Computed values

compound, symmetry, system, method, result, measured
cubic perovskite O₃PbSn, -, -, SCAN, V/N 13.4 Å³/atom, O3PbSn (Fd-3m): volume 15.39 Å³/atom (diffraction)
BiFeLa₂O₆, R-3, "+1.6% strain along the [1-100] axis, no transverse cell relaxation", r2SCAN, maximum atom-resolved spin moment 4.091 Bohr magnetons; E_strain 2.464 meV atom⁻¹; uniaxial stress (tension positive) 3.725 GPa, -
O₈Ti₃Zr, Cm, under biaxial strain of +1.6% in the (100) plane, r²SCAN+D3(BJ)-ATM, V/N 12.8 Å³/atom, -
AsB₂GaSb₂, Imm2, -, PBE, harmonic mean of the directional hole effective masses 0.166 mₑ, -
Sn2CO2, -, "sheet, +6% biaxial strain in its plane", WC, lowest optical-branch frequency at the BZ center (negative for an imaginary mode) 114.8 cm^-1, -
AlB₂Fe₂La₂, C2/c, -, PBE, net magnetic moment μ 0.00 Bohr magnetons per atom, -
Al₃N₇Sc₄, R-3m, under biaxial strain of +1% in the (0001) plane, PBEsol, V/N 10.1 Å³/atom, -
La₄O₉Y₂, C2/m, -, PBE, V/N 15.8 Å³/atom, -
As₂Ge₂Te₅, P-3m1, -, r2SCAN, computed band-gap energy 0.28 eV, -
GeS₈Sb₂Sc₂Sn, C222, "+4.5% equibiaxial strain in (001), other strain components zero", PET-OMat-S (machine-learned potential), E_strain 32.23 meV atom⁻¹; average in-plane stress (tensile positive) 4.497 GPa, -
CdCl₄Zn, I-4, -, PET-MAD-S 1.6 (machine-learned potential), compression modulus 7 GPa, -
CaCoNiAs2, I-4m2, +2% biaxial strain in the (110) plane, MACE-MPA-0 (machine-learned potential), E_strain 3.265 meV atom⁻¹; average in-plane stress (tensile positive) 1.468 GPa, -